| Formula | Symmetry | Theory | ΔH<sub>f</sub> [eV atom⁻¹] | measured |
|---|---|---|---|---|
| CoGa<sub>4</sub>Al | I4/mcm | r²SCAN | -0.14 | - |
| Hg<sub>2</sub>Mn<sub>3</sub>O<sub>8</sub> | C2/m | r2SCAN+U | -1.42 | - |
| Nb<sub>5</sub>Tc<sub>3</sub>O<sub>23</sub> | R3 | r²SCAN | -2.23 | - |
| LaAl<sub>3</sub> | P-62m | r²SCAN | -0.45 | LaAl3 (P63/mmc): formation enthalpy -176 kJ/mol (powder, direct calorimetry) |
| Fe11O16 | Pm | r2SCAN+U | -1.61 | - |
| Zr<sub>2</sub>SiO<sub>6</sub> | P4<sub>2</sub>/mnm | r²SCAN | -3.31 | - |
| RhZn<sub>3</sub>As<sub>3</sub> | R-3 | r2SCAN+rVV10 | -0.08 | - |
| InWO | P-3 | r²SCAN | -0.97 | - |
| ZnHfO<sub>3</sub> | P2<sub>1</sub> | r²SCAN | -2.89 | - |
| Ba<sub>3</sub>Mo<sub>2</sub>As<sub>4</sub> | C2/c | r²SCAN | -0.80 | - |
| CaLaFe<sub>3</sub>O<sub>7</sub> | P2<sub>1</sub> | r²SCAN | -2.37 | - |
| Nb<sub>2</sub>Fe<sub>3</sub>Sn | P6<sub>3</sub>/mmc | r²SCAN | -0.05 | - |
| V<sub>2</sub>GaSn | P-1 | r²SCAN | -0.19 | - |
| Zr<sub>2</sub>TaFe<sub>6</sub> | R-3m | r²SCAN | -0.15 | - |
| ZnMnO2 | Cm | r2SCAN+U | -1.83 | - |
| Cu3NiO5 | P-1 | r2SCAN+U | -0.79 | - |
| LaBi<sub>3</sub>O<sub>6</sub> | P6/mmm | r2SCAN+rVV10 | -1.87 | - |
| Al<sub>2</sub>VO<sub>4</sub> | Pmmn | HSE | -2.94 | - |
| Zr2CuSi | P21/m | r²SCAN | -0.57 | - |
| Cs4Pt(N3)2 | I-42d | r2SCAN+rVV10 | -0.20 | - |
| LaTiVO<sub>6</sub> | Pna2<sub>1</sub> | r²SCAN | -3.21 | - |
| GeMoO4 | P-1 | r²SCAN | -1.94 | - |
| PbTi<sub>13</sub>N<sub>13</sub> | P4/nmm | r²SCAN | -1.82 | - |
| Ir<sub>2</sub>WO<sub>6</sub> | P4<sub>2</sub>/mnm | HSE | -1.25 | - |